Calculated properties

Compound, Space group, Theory, Remark, Heat of formation [eV/atom], measured
CdHgTe2, "P3m1, trigonal", PBEsol, -, -0.25, -
TiAgGa2, P-6m2, vdW-DF2, doubtful: it includes the strain energy of another functional's geometry, 0.09, -
K2MgZnF6, "Fm-3m, cubic", WC, -, -3.07, -
CdZnS2, P3m1, PBE, -, -0.71, -
beryllium sulfate, "I-4, tetragonal", r2SCAN, -, -2.03, formation enthalpy -281 kcal/mol (298 K)
TaNb2CN2, P-6m2, PBEsol, -, -0.99, -
ScGa2AlN4, "Cmmm, orthorhombic", LDA, doubtful: it includes the strain energy of another functional's geometry, -1.15, -
AgAu2, "I4/mcm, tetragonal", PW91, doubtful: it includes the strain energy of another functional's geometry, 0.19, -
NbPt, P63/mmc, r2SCAN, -, -0.24, -
CaSTe4, "Cmcm, orthorhombic", PBEsol, -, -0.34, -
Mg3InC, "Pm-3m, cubic", PBEsol, -, 0.13, -
VNbCN, "P3m1, trigonal", PBE, -, -0.74, -
ZrTi2C3, P-3m1, PBE, doubtful: it includes the strain energy of another functional's geometry, -0.85, -
A15 Zr3Au, -, PET-OMAD-S (machine-learned potential), -, -0.40, -
zinc blende cadmium selenide, -, PET-OMat-S (machine-learned potential), -, -0.63, "CdSe (P63mc): formation enthalpy -144.4 kJ/mol (298 K, third-law analysis of optical vapour pressures and published emf data)"
Hf4CN2, I4/mmm, PET-MAD-S 1.6 (machine-learned potential), -, -1.49, -
calcium nitride hydride, "R-3m, rhombohedral", PBEsol, -, -0.90, -
TaWMo2, "Fm-3m, cubic", PET-MAD-S 1.6 (machine-learned potential), -, -0.13, -
LuRu2Si2, "I4/mmm, tetragonal", SevenNet-0 (machine-learned potential), -, -0.91, -
Ca6AsP2I3, "C2/m, monoclinic", PBEsol, -, -1.50, -
TaRuRhAl, P4mm, PBEsol, -, -0.66, -
InGaP2, "P4/mmm, tetragonal", PBE, -, 0.03, -
tantalum trialuminide, "P4/mmm, tetragonal", PET-MAD-S 1.6 (machine-learned potential), -, -0.12, TaAl3 (I4/mmm): formation enthalpy -26.1 kcal/mol (298 K)
Na3OI, Pm-3m, r2SCAN, doubtful: it includes the strain energy of another functional's geometry, -1.47, -
half-Heusler titanium nickel tin, -, PET-OMat-S (machine-learned potential), -, -0.54, -
Hg4Te3S, "P-43m, cubic", PBE, -, -0.18, -
MgZnO2, "R-3m, rhombohedral", PBEsol, -, -2.08, -
HfTiN, Pmn21, PBEsol, -, -1.37, -
Ni3Hf2S2, R-3m, PBEsol, -, -0.61, -
calcium hexafluorosilicate, "Fm-3m, cubic", PET-MAD-S 1.6 (machine-learned potential), -, -3.77, CaSiF6 (tetragonal): formation enthalpy -2824 kJ/mol (298.15 K)
delta-TiCu, P4/mmm, PBEsol, -, -0.05, "TiCu (P4/nmm): formation enthalpy -19.2 kJ/mol, or -0.0995 eV/atom (powder, high-temperature calorimetry)"
PtCu, "P-6m2, hexagonal", PBEsol, -, -0.13, -